intermetallic Sc3Zn in Pm-3m | PBEsol | atomic volume: 20.4 Å3/atom
tantalum cobalt silicide Ta5CoSi2 in P-4m2 | PET-OMat-S (machine-learned potential) | elastic modulus C44: 54.71 GPa | polycrystalline Poisson's ratio ν (Hill average): 0.312 | polycrystalline longitudinal elastic wave velocity vl: 4.765 km s⁻¹ | aggregate shear-wave velocity VS: 2.490 km s⁻¹ | elastic-constant Debye temperature TD: 329.7 K
AgAl3P2Se2 in P-4m2, on the lattice of AgAl3As2Se2 | HSE06 (remark: doubtful) | directionally averaged hole effective mass (harmonic mean): 0.544 m_e
tantalum molybdenum nitride Ta3MoN2 in P3m1, (0001) in-plane biaxial strain of +3%, no out-of-plane cell relaxation | HISS+SOC | calculated E_gap: 0.00 eV
NbWMoS6 in P3m1 | r2SCAN+SOC | density of states N(E) averaged over approximately EF ± 0.2 eV: 0.291 states/eV per atom
Ga2S2Te in I4_1md, +1% uniaxial deformation along [100] | HSE06 (remark: doubtful: the cell may not be fully relaxed) | mean nearest-neighbour (NN) spacing: 2.351 Å | shortest Ga–neighbor distance in the first coordination shell: 2.298 Å | d_max from Ga to its first coordination shell: 2.566 Å | avg. transverse strain εT: -0.068 %
yttrium scandium telluride YScTe in P4/nmm | PBEsol | lowest Γ-point phonon frequency excluding acoustic modes (imaginary reported as negative): 84.45 cm-1
Pt2Ni3Ge4 in P3m1 | r2SCAN+rVV10 | density of states N(E) averaged over approximately EF ± 0.2 eV: 0.446 states/eV per atom
Ge6SnSe8 in R-3 | B3PW91 | calculated minimum direct band gap: 1.332 eV
intermetallic Y2ScZn6Al6 in Fmmm, -1.2% uniaxial deformation along [001] | BEEF-vdW | calculated E_gap: 0.00 eV
intermetallic Nb2Mn3Rh in P6_3/mmc | HSE06 | calculated E_gap: 0.00 eV
ordered HfS1.5Te0.5 in C2/m, -1% uniaxial deformation along [010] | r2SCAN+D3(BJ) | ΔE vs. the undeformed cell: 1.060 meV per atom | uniaxial stress (tension positive): -1.198 GPa
lead tin selenide Pb7SnSe8 in Fm-3m, +0.5% (001) biaxial strain | r2SCAN | ΔE vs. the undeformed cell: 0.572 meV per atom | average in-plane stress (tensile positive): 0.674 GPa
rock-salt GeSe | r2SCAN+rVV10 | total-energy difference E − E_Pmma: 17.48 meV per atom
hexagonal ZnTe in P6_3mc | PBEsol | elastic modulus C13: 27.39 GPa | elastic modulus C33: 99.86 GPa | elastic modulus C44: 19.50 GPa | polycrystalline Poisson's ratio ν (Hill average): 0.297 | polycrystalline longitudinal elastic wave velocity vl: 3.783 km s⁻¹ | aggregate shear-wave velocity VS: 2.034 km s⁻¹ [lab value: ZnTe (F-43m): Poisson's ratio = 0.3 (isotropic average of measured elastic constants), longitudinal speed of sound = 3.8 km/s (298 K)]
bismuth ruthenium fluoride BiRuF6 in R-3 | MS-PBEl (remark: doubtful: it includes the strain energy of another functional's geometry) | formation energy per atom: -1.79 eV/atom